Simulation summary

DFT-HSE06 gives Co4Cu3 [No. 139] (-3% strain applied along the [100] axis) (remark: doubtful: the cells may be in different spin or electronic states, so their differences needn't come from the stated change) a density of states within about 0.2 eV of the Fermi level of 0.264 states/eV per atom, a spin polarisation near the Fermi level of -28.65 % and a largest spin moment on one atom of 2.049 μB.
MACE-MPA-0 (machine-learned potential) predicts that LaN2OTa [No. 69] has a volume of 13 Å³ per atom.
SevenNet-l3i5 (machine-learned potential) predicts that ordered CuCNTe0.5Se0.5 [No. 156] has a shear modulus (Hill average) of 9.30 GPa, a Young's modulus (Hill average) of 25.77 GPa, an elastic constant C11 of 38.54 GPa, an elastic constant C12 of 25.06 GPa, an elastic constant C13 of 33.74 GPa and an elastic constant C33 of 124.6 GPa.
BLYP gives AlHfMgO6Sc [No. 146] (cell parameters taken from MgAlGaHfO6) a mean electron mass of 1.89 electron masses.
DFT-HSE06 predicts that AuPd4In [Cmmm] (remark: doubtful: it relaxed to a cell whose proportions differ from the given one's by over 8%) has a density of states within about 0.2 eV of the Fermi level of 0.224 states/eV per atom, a shear modulus (Hill average) of 37.08 GPa, a Young's modulus (Hill average) of 102.8 GPa, a Poisson's ratio (Hill average) of 0.387, a longitudinal speed of sound in a polycrystal of 3.986 km/s and a transverse speed of sound in a polycrystal of 1.713 km/s.
MACE-MPA-0 (machine-learned potential) predicts that Zr4FeNiBi2 [Pm] has an energy of formation of -0.3 eV per atom.
DFT-PBEsol predicts that N5OV6 [No. 139] has an energy of formation of -0.9 eV per atom.
optPBE-vdW gives Co9FeTi2 [No. 123] a net moment of 0.6 μB per atom.
Measurements on Bi2GeTe4 (alloy, R-3m) find a formation enthalpy of -114 kJ/mol (quantitative DTA). DFT (LDA) gives Bi2GeTe4 [No. 119] (remark: doubtful: it includes the strain energy of another functional's geometry) an energy of formation of 0.0 eV per atom.
DFT-r2SCAN gives CdPb4S2Se3 [No. 166] an elastic Debye temperature of 197.4 K.
r2SCAN+D3(BJ)-ATM predicts that Ag3BaGa4PdSr [No. 24] (+4.5% strain applied along the [001] axis) has a density of states within about 0.4 eV of the Fermi level of 0.502 states/eV per atom.
rVV10 gives MoBr4 [C2/m] (+1.6% uniaxial strain along [001]) a largest spin moment on one atom of 0.759 μB, an energy relative to the unstrained cell of 0.329 meV/atom and a uniaxial stress, positive in tension of 0.216 GPa.